Computed values

PET-OMat-S (machine-learned potential) run on iron diantimonide (FeSb2) in Pnnm finished: volume per atom = 20.4 Å3/atom [observed: volume = 20.32 Å³/atom (diffraction)]
MACE-MPA-0 (machine-learned potential) run on hexagonal tungsten trioxide in P6/mmm, under an applied pressure of 3 GPa finished: volume per atom = 15.4 Å3/atom [observed: WO3 (P6/mmm) at ambient pressure: volume = 14.99 Å³/atom (diffraction)]
PBE run on β-yttrium disilicate, +1.5% [010] uniaxial strain finished: volume per atom = 13.4 Å3/atom [observed: unstrained Y2Si2O7 (C2/m): volume = 12.92 Å³/atom (280 K, diffraction)]
EAM (force field) run on Ag2 Al2 Au3 Cu2 in P3m1, under an applied pressure of 6 GPa finished: volume per atom = 15.2 Å3/atom